| compound | symmetry | system | functional | remark | result | observed |
|---|---|---|---|---|---|---|
| monoclinic In₂Ga₂AlN₅ | Cm | neutral interstitial N, 30-atom cell | LAK | - | computed gap between the highest occupied and lowest unoccupied levels 0.046 eV | - |
| monoclinic Sc₇SnO₁₂ | C2 | far pair | MS2 | - | computed gap between the highest occupied and lowest unoccupied levels 1.957 eV | - |
| triclinic K₂AuMnBr₆ | P1̄ | - | HSE06 | - | computed gap between the highest occupied and lowest unoccupied levels 1.340 eV; maximum local spin moment 4.067 Bohr magnetons | - |
| La4Cu4O4SSe3 | P4mm | neutral O vacancy, 32-atom cell | evGW@r2SCAN | - | computed gap between the highest occupied and lowest unoccupied levels 2.210 eV | - |
| trigonal Sr₃HfFe₂O₉ | P3̄m1 | - | HSEsol | - | computed gap between the highest occupied and lowest unoccupied levels 0.000 eV; maximum local spin moment 3.609 Bohr magnetons | - |
| orthorhombic CdGa₆N₂P₅ | Imm2 | close pair | optPBE-vdW | doubtful: the moment doesn't fit the electron count, so bands are partly filled on this k-mesh | computed gap between the highest occupied and lowest unoccupied levels 0.000 eV | - |
| Zr3HfO8 | Pmm2 | N substituting for O (site 1 of 6), 12.5% N | LDA | - | computed gap between the highest occupied and lowest unoccupied levels 0.536 eV | - |
| ScPdP | Pnma | neutral Pd-on-P antisite, 24-atom cell | HSE06 | - | computed gap between the highest occupied and lowest unoccupied levels 0.000 eV | - |
| monoclinic ordered In₀.₆Al₀.₄Sb | Cm | - | LDA | - | computed gap between the highest occupied and lowest unoccupied levels 0.000 eV | - |
| orthorhombic ZrPtSi | Pnma | substitutional In impurity at the Si site, 1 in 8 | HSE06 | doubtful: the cell isn't fully relaxed | computed gap between the highest occupied and lowest unoccupied levels 0.000 eV | - |
| rutile SnO₂ | - | substitutional Na impurity at the Sn site, 12.5% Na | r²SCAN | - | computed gap between the highest occupied and lowest unoccupied levels 0.000 eV | - |
| kyanite (Al₂SiO₅) | - | substitutional Ir impurity at the Si site (site 2 of 2), 1 in 4 | r2SCAN+rVV10 | - | computed gap between the highest occupied and lowest unoccupied levels 1.204 eV | - |
| hexagonal Ga₃P₂As | P6₃mc | neutral As vacancy defect, 36-atom cell | HSE06 | - | computed gap between the highest occupied and lowest unoccupied levels 0.000 eV; maximum local spin moment 0.130 Bohr magnetons | - |
| tetragonal HgZn₅Te₆ | P4̄m2 | neutral interstitial Zn, 24-atom cell | HSE06 | - | computed gap between the highest occupied and lowest unoccupied levels 0.190 eV | - |
| GaAl4N5 | Cm | neutral Al vacancy (site 3 of 4), 50-atom cell | DD-RSH-CAM | - | computed gap between the highest occupied and lowest unoccupied levels 2.163 eV; total magnetization of the cell 3 Bohr magnetons; maximum local spin moment 0.612 Bohr magnetons | - |
| orthorhombic ordered Si₀.₅Ge₀.₂₅Sn₀.₂₅ | Ama2 | substitutional C impurity at the Ge site, 1 in 8 | MS-B86bl | - | computed gap between the highest occupied and lowest unoccupied levels 0.000 eV | - |
| rhombohedral perovskite LaAlO₃ | - | substitutional Ni impurity at the Al site, 7.14% Ni | LDA | - | computed gap between the highest occupied and lowest unoccupied levels 0.000 eV | - |
| monoclinic ordered Sn₀.₂₅Si₀.₂₅Ge₀.₅ | Pm | neutral Sn vacancy defect (next to 3 Ge and 1 Sn), 32-atom cell | optB88-vdW | - | computed gap between the highest occupied and lowest unoccupied levels 0.000 eV | - |
| orthorhombic ordered Cd₀.₂₅Zn₀.₇₅O | Pmm2 | substitutional Ni impurity at the Zn site (site 2 of 2), 1 in 12 | PBEsol+U | - | computed gap between the highest occupied and lowest unoccupied levels 0.000 eV | - |
| monoclinic In₅GaN₆ | Cm | - | TM | - | computed gap between the highest occupied and lowest unoccupied levels 0.037 eV | - |
| rhombohedral CdHg₂Zn₂S₅ | R3m | substitutional Al impurity at the Cd site, 1 in 4 | PBEsol | - | computed gap between the highest occupied and lowest unoccupied levels 0.000 eV | - |
| orthorhombic In₂NP | Pmm2 | neutral In vacancy defect (next to 4 P), 24-atom cell | PBE0 | doubtful | computed gap between the highest occupied and lowest unoccupied levels 0.000 eV; total magnetization of the cell 0.000 Bohr magnetons; maximum local spin moment 0.000 Bohr magnetons | - |
| rhombohedral Ca₂RuAgO₆ | R3 | neutral Ru vacancy defect, 40-atom cell | r²SCAN | - | computed gap between the highest occupied and lowest unoccupied levels 0.000 eV | - |
| orthorhombic Ge₅Si₂ | Imm2 | neutral Ge vacancy defect (site 5 of 6), 28-atom cell | TASK | - | computed gap between the highest occupied and lowest unoccupied levels 0.000 eV | - |
| triclinic P₂S₇ | P1̄ | neutral P vacancy defect (site 1 of 2), 36-atom cell | vdW-DF-C09 | - | computed gap between the highest occupied and lowest unoccupied levels 0.318 eV | - |
| RaIn2P2 | P63/mmc | Ga substituting for In, 1 in 12 | PBEsol | - | computed gap between the highest occupied and lowest unoccupied levels 0.032 eV | - |
| trigonal RbKSn₂Bi₂ | P3m1 | neutral Bi vacancy defect (site 1 of 2), 24-atom cell | HSE06 | - | computed gap between the highest occupied and lowest unoccupied levels 0.000 eV; maximum local spin moment 0.079 Bohr magnetons | - |
| tetragonal In₄Ga₃Sb₇ | I4̄m2 | substitutional Ge impurity at the Ga site (site 2 of 2), 1 in 6 | PBEsol | - | computed gap between the highest occupied and lowest unoccupied levels 0.000 eV | - |
| monoclinic CaV₂O₅ | P2₁/m | substitutional Hf impurity at the Ca site, 1 in 4 | r2SCAN+D3(BJ) | - | computed gap between the highest occupied and lowest unoccupied levels 0.089 eV | - |
| monoclinic ordered Cd₀.₅Zn₀.₅Te | Cm | substitutional In impurity at the Zn site (site 3 of 4), 1 in 12 | SG4 | - | computed gap between the highest occupied and lowest unoccupied levels 0.000 eV | - |
| orthorhombic ScBiFe₂O₆ | Amm2 | neutral O vacancy defect (next to 1 Fe), 30-atom cell | PBEsol | not the ground state | computed gap between the highest occupied and lowest unoccupied levels 0.027 eV | - |
| MgAgSb | I-4c2 | Au substituting for Ag (9-fold site), 1 in 8 | HSE06 | - | computed gap between the highest occupied and lowest unoccupied levels 0.189 eV; computed width of the largest electronic gap close to E_F 0.216 eV | undoped MgAgSb (I-4c2): band gap 0.16 eV (estimate from experiment) |